Simulation summary

Calculations on AgZnIn2 [Amm2] with PBEsol yield a lowest zone-centre optic mode frequency (negative when imaginary) of 59.86 cm-1. With PET-OMAD-S (machine-learned potential), we obtain for RhSn [P63/mmc, no. 194] an atomic volume of 18.7 Å^3/atom. As measured, RhSn (P213) has a volume of 16.90 Å³/atom (diffraction).